Simulation summary

La2ScAlO6 [R-3] was studied in SevenNet-l3i5 (machine-learned potential), where its B_0 equals 167 GPa.

Within MACE-MPA-0 (machine-learned potential), NaLiNbO2 [P3m1] (at 5 GPa) is found to have a volume per atom of 12.6 Å^3/atom.

Within non-SCC DFTB+LJ (tight binding), h-boron nitride [P63/mmc] (+3% uniaxial strain along [0001]) is found to have an electron effective mass m* of 0.60 m₀.

lithium hexafluoroplatinate(IV) [P42/mnm] (+1% biaxial strain in the (001) plane) was studied in PBEsol, where its static k value equals 6.1.

HfPtS2Se2 [Pm] was studied in PBE+D3(BJ), where its lowest zone-centre optic mode frequency (negative when imaginary) equals 75.21 cm⁻¹.

magnesite (magnesium carbonate) [R-3c] (at 5 GPa) was studied in MACE-MPA-0 (machine-learned potential), where its volume per atom equals 9.3 Å^3/atom. As measured, MgCO3 (R-3c) at ambient pressure has a volume of 9.31 Å³/atom (297 K, diffraction).

Within PBEsol, Ti3Ir3GeSi2 [P-6] is found to have an enthalpy of formation of -0.94 eV/atom.

Ru4NiSi10 [I4/m] was studied in PBE, where its volume per atom equals 14.2 Å^3/atom.

Sr2PbNbO6 [P4/mmm] was studied in rSCAN, where its electronic DOS in a window of about ±0.2 eV centered on the Fermi energy equals 0.087 states/eV per atom.

Within PBE, antiperovskite Co3SnC (-1.2% biaxial strain in the (001) plane) is found to have an electronic DOS in a window of about ±0.2 eV centered on the Fermi energy of 0.772 states/eV per atom, an electron spin polarization in an energy window around E_F of -19.77 %, a largest local magnetic moment (spin contribution) of 0.619 Bohr magnetons, a ΔE vs. the undeformed cell of 3.982 meV/atom and an average of the two in-plane principal stresses (tension taken as positive) of -4.814 GPa.

ordered SnSe0.5Te0.5 [P4/mmm] (+2.25% biaxial strain in the (100) plane) was studied in MACE-MPA-0 (machine-learned potential), where its ΔE vs. the undeformed cell equals 6.599 meV/atom and its average of the two in-plane principal stresses (tension taken as positive) equals 1.525 GPa.

Within r2SCAN, a sheet of palladium ditelluride is found to have an IP of 5.34 eV.